First-principles data

Task: estimate the SevenNet-l3i5 (machine-learned potential) result for AlMgPt2 in P4/mmm, No. 123.
Answer: atomic volume 15.3 Å3/atom

Task: estimate the mBEEF result for Cu3Sn in I4/mmm, No. 139.
Answer: atomic volume 13.8 Å3/atom
As measured, Cu3Sn (Cmcm) has a volume of 14.29 Å³/atom (293 K, diffraction).

Task: estimate the PET-OMAD-S (machine-learned potential) result for CaCoGe in Pnma, No. 62 (pressure: 6 GPa).
Answer: atomic volume 15.9 Å3/atom

Task: estimate the DFT-r2SCAN result for alpha-Ga4GeO8.
Answer: atomic volume 10.9 Å3/atom
Experimentally, Ga4GeO8 (C2/m) has a volume of 10.84 Å³/atom (diffraction).

Q: What does DFT-r2SCAN give for Ni3Ru in Pm-3m, No. 221?
A: The atomic volume is 11.3 Å3/atom.

Task: estimate the DFT-HSE06 result for RbInI4O12 in C2.
Answer: atomic volume 18.2 Å3/atom

Q: What does DFT-PBEsol give for AgIn3Ni8 in R3m, No. 160 (pressure: 5 GPa)?
A: The atomic volume is 12.8 Å3/atom.

Q: What does DFT-r2SCAN give for CdCuLaPd in R3m, No. 160?
A: The atomic volume is 21.6 Å3/atom.